DFT results

* intermetallic Ti2NbAl9 (C2/m, No. 12): MACE-MPA-0 (machine-learned potential) incompressibility 137 GPa
* Fe2SbTe (P-6m2), +0.8% uniaxial strain along [0001]: HSE06 maximum local spin moment 2.527 Bohr magnetons
* B2 cesium iodide, 2 GPa: PBE0@PBE calculated electronic band gap 5.71 eV [measured: CsI (Pm-3m) at ambient pressure: band gap = 6.4 eV (host lattice of activated phosphor)]
* ordered AlAs0.125P0.125Sb0.75 (Amm2, No. 38), sheared by +5.4% between the [001] and [100] axes: HSE06 calculated Eg^dir 1.359 eV
* KLaSn2O6 (potassium lanthanum tin oxide) (P4/mmm, No. 123), (110)-plane biaxial strain: +1%: HSE06@PBE calculated electronic band gap 3.35 eV
* Sr5Si3 (strontium silicide) (I4/mcm, No. 140): PBEsol lattice parameter a 7.973 Å, c-axis lattice parameter 15.65 Å, theoretical density 3.488 g cm⁻³, average distance from each atom to its closest neighbor 3.058 Å, minimum first-shell distance around Si 2.436 Å, distance from Si to its farthest first-shell neighbor 3.382 Å [measured: a = 8.089, c = 15.733 Å (298 K, diffraction)]
* HfVO4 (hafnium vanadium oxide) (P2_1, No. 4), (010)-plane biaxial strain: +2%: PBE volume 11.6 A^3/atom
* MnZnTi2O6 (manganese zinc titanium oxide) (R3, No. 146): PBE lattice parameter a 5.141 Å, c-axis lattice parameter 14.18 Å, theoretical density 4.789 g cm⁻³, average distance from each atom to its closest neighbor 1.927 Å
* Ta3CN2 (Amm2, No. 38): PBEsol distance from N to its farthest first-shell neighbor 2.172 Å
* copper indium telluride (R3m, No. 160): PBEsol enthalpy of formation -0.19 eV per atom [measured: CuInTe2 (I-42d): formation enthalpy = -107.1 kJ/mol]
* rock-salt tin(II) selenide (Fm-3m, No. 225): HSE06 calculated electronic band gap 0.28 eV [measured: SnSe (Pnma): band gap = 0.9 eV (indirect)]
* ordered VGe0.25Sn0.75 (P2/m, No. 10): PET-OMat-S (machine-learned potential) min. optical phonon freq. at Γ (imag. as negative) -71.32 cm^-1
* HfSiGe2 (P3m1, No. 156): PBEsol volume 24.1 A^3/atom
* HfNb2WN2 (hafnium niobium tungsten nitride) (P4mm, No. 99): PBEsol out-of-plane (c-axis) ρλ product 26.61 10⁻¹⁶ Ω m²
* intermetallic MoRu (P4/mmm, No. 123): LDA DOS within ~0.2 eV of EF 1.040 states/eV per atom, mean magnitude of the group velocity on the Fermi surface 6.184 10⁵ m/s
* Sn3Se5S, 2D sheet: LAK (remark: doubtful) ionisation energy 6.56 eV
* intermetallic Ag2CoSn (Pm, No. 6): SevenNet-0 (machine-learned potential) (remark: doubtful: it relaxed to a cell whose proportions differ from the given one's by over 8%) min. optical phonon freq. at Γ (imag. as negative) 31.90 cm^-1
* Sc2GaAl3N6 (scandium gallium aluminum nitride) (Cm, No. 8): PET-MAD-S 1.6+D3(BJ) (machine-learned potential) volume 9.4 A^3/atom
* TiWO5 (titanium tungsten oxide) (Amm2, No. 38), ε_biax = -4.5% in the (100) plane, all other strains zero: PBE average distance from each atom to its closest neighbor 1.848 Å, minimum first-shell distance around W 1.775 Å, distance from W to its farthest first-shell neighbor 1.997 Å
* ordered Mg0.125Cd0.5Zn0.375O (Pm, No. 6), ε_[001] = +1.2%, uniaxial: SevenNet-0 (machine-learned potential) volume 14.6 A^3/atom
* ordered Ba0.5Sr0.5ZrSe3 (P-6m2, No. 187): PBEsol DOS within ~0.2 eV of EF 0.238 states/eV per atom
* ordered ZnTe0.5Se0.5 (P-4m2, No. 115): PBE (remark: without LO-TO splitting) maximum zone-center phonon frequency (no LO-TO splitting) 182 cm^-1
* ordered InGa0.5Al0.5Se3 (Cm, No. 8): PBE+D3(BJ) calculated electronic band gap 0.65 eV
* ordered Ga0.5Al0.5As (P3m1, No. 156): PBE direction-averaged hole mass mh (harmonic mean) 0.141 mₑ